First-principles data

crystal, space group, case, method, remark, result, measured
10H-SiC, P3m1, +2.4% uniaxial strain along [1-100], Tersoff (force field), -, "energy relative to the unstrained cell 8.205 meV/atom; uniaxial stress, positive in tension 10.55 GPa", -
monoclinic NaO₃Cl, "P2₁/m, no. 11", -, PBEsol+D3, -, volume 13.1 Å³/atom, NaO3Cl (P21/c): volume 14.67 Å³/atom (diffraction)
tetragonal CaPbTi₂O₆, "P4mm, no. 99", +1.5% [110] uniaxial strain, DFT-HSE06, -, calculated smallest direct gap 3.937 eV, -
Eu6Si5C2, Pmmn, -, PBE+U, -, volume 24.6 Å³/atom, -
GeS₂, -, "2D sheet, uniaxially strained in-plane by +3%, normal to a shortest lattice vector, remaining dimensions unchanged", HSE06@PBE, -, calculated smallest direct gap 2.589 eV, -
rock-salt KCl, Fm-3m, -, HSEsol, -, calculated smallest direct gap 6.238 eV, "band gap 8.5 eV (NaCl structure, approximate value)"
GeBi2Te4, -, sheet, DFT-PBEsol, -, lattice constant a 4.292 Å; mean distance to the nearest neighbour 3.005 Å; height between the outermost atoms 10.93 Å; shortest distance from Ge to its first shell of neighbours 2.971 Å; longest distance from Ge to its first shell of neighbours 2.971 Å, -
trigonal GeSi₃C₃Sn, "P3m1, no. 156", -1.6% [11-20] uniaxial strain, DFT-PBE, -, "density of states within about 0.2 eV of the Fermi level 0.138 states/eV per atom; energy relative to the unstrained cell 2.067 meV/atom; uniaxial stress, positive in tension -2.764 GPa", -
rhombohedral W₂CSi, "R-3m, no. 166", -, SCAN, doubtful: it includes the strain energy of another functional's geometry, energy of formation 0.22 eV/atom, -
In3AlAs4, Pm, -, DFT-PBE, -, energy relative to the Cm order with 42% unlike pairs 5.119 meV/atom, -
orthorhombic PdCuSn₈, "C222, no. 21", -, revPBE, -, density of states within about 0.2 eV of the Fermi level 0.436 states/eV per atom, -
rhombohedral ordered Mg₀.₂Cd₀.₈S, "R3m, no. 160", -, MACE-MPA-0 (machine-learned potential), -, volume 25.6 Å³/atom, -
Cs2AuGaCl6, Fm-3m, -, DFT-PBEsol, -, density 4.751 g/cm³; mean distance to the nearest neighbour 2.670 Å; lattice constant a 10.14 Å; mean distance from the Cs site to its 12 nearest neighbours 3.586 Å, -
In2GaAlSb4, Cm, "+4.5% biaxial strain in the (001) plane, other dimensions held", DFT-PBE, -, "energy relative to the unstrained cell 35.99 meV/atom; mean in-plane stress, positive in tension 3.516 GPa", -
monoclinic ordered In₀.₂₅Ga₀.₃₇₅Al₀.₃₇₅N, "Pm, no. 6", -0.5% equibiaxial strain in (100), PET-OMAD-S (machine-learned potential), -, volume 11.9 Å³/atom, -
rutile NiF₂, -, -1.6% equibiaxial strain in (001), DFT-r2SCAN, -, "hole mass (harmonic mean over directions) 5.849 m_e; largest spin moment on one atom 1.698 μB; energy relative to the unstrained cell 3.317 meV/atom; mean in-plane stress, positive in tension -3.061 GPa", "unstrained NiF2 (rutile, P42/mnm): ordered moment 2 μB (for Ni)"
hexagonal TaReS₂Se₂, "P-6m2, no. 187", -, DFT-r2SCAN, -, calculated band gap 0.00 eV, -
monoclinic ordered Cd₀.₅Zn₀.₅O, "Cm, no. 8", "initial structure: Cm (No. 8), variant 2", DFT-r2SCAN, -, shortest distance from Cd to another atom 2.170 Å, -
ScSbSe2Te, R3m, -, HSEsol, -, calculated smallest direct gap 0.731 eV, -
fluorite-type CoSi2, Fm-3m, +0.5% uniaxial strain along [111], GFN1-xTB (tight binding), -, lowest optical phonon at the zone centre (negative if imaginary) 304.7 cm⁻¹, -
NaCl-type RbBr, -, -, revPBE, without LO-TO splitting, top optical phonon 63 cm-1, "RbBr (Fm-3m): highest zone-centre phonon 88 cm⁻¹ (film, far-infrared transmission)"
Ge2SbGaTe5, P3m1, -, PET-OMAD-S (machine-learned potential), doubtful: it includes the strain energy of another functional's geometry, energy of formation -0.13 eV/atom, -
tetragonal PbO, -, -, DFT (LDA), -, mean electron mass 0.29 m_e, -
MgCdZnS3, P3m1, -, PET-OMAD-S (machine-learned potential), -, elastic constant C44 17.66 GPa; Poisson's ratio (Hill average) 0.349; longitudinal speed of sound in a polycrystal 4.920 km/s; transverse speed of sound in a polycrystal 2.370 km/s; elastic Debye temperature 282.6 K, -
ScAlN2, P3m1, -, DFT-PBE, -, density 3.305 g/cm³; mean distance to the nearest neighbour 1.962 Å; lattice constant a 3.329 Å; lattice constant c 15.70 Å; mean distance from the Sc site to its 4 nearest neighbours 2.066 Å, -
ZnC2Se2, Pc, "+2.4% biaxial strain in the (010) plane, other dimensions held", PBE+SOC, -, calculated band gap 0.00 eV, -
LaNaOS, P4/nmm, -, DFT-HSE06, -, calculated smallest direct gap 4.157 eV, -
TlCaF3, Pm-3m, -, DFT-r2SCAN, -, volume 17.6 Å³/atom, -
monoclinic Pt₂LiAg₃H₄, "C2, no. 5", -, DFT-PBEsol, -, lattice constant a 4.674 Å; lattice constant b 10.39 Å; lattice constant c 4.680 Å; density 10.88 g/cm³; mean distance to the nearest neighbour 1.792 Å; β of the conventional cell 103.2 °, -
novgorodovaite (CaCH₂O₃Cl), -, "+2% biaxial strain in (001), no Poisson relaxation", DFT-PBE, -, "energy relative to the unstrained cell 3.307 meV/atom; mean in-plane stress, positive in tension 2.439 GPa", -
tetragonal SnWO₅, "I4mm, no. 107", -, optB88-vdW, -, volume 19.3 Å³/atom, -
monoclinic ordered Sn₀.₅Ge₀.₅Se₀.₂₅Te₀.₇₅, "Pm, no. 6", -0.5% equibiaxial strain in (001), PBE0@PBE, -, calculated band gap 1.21 eV, -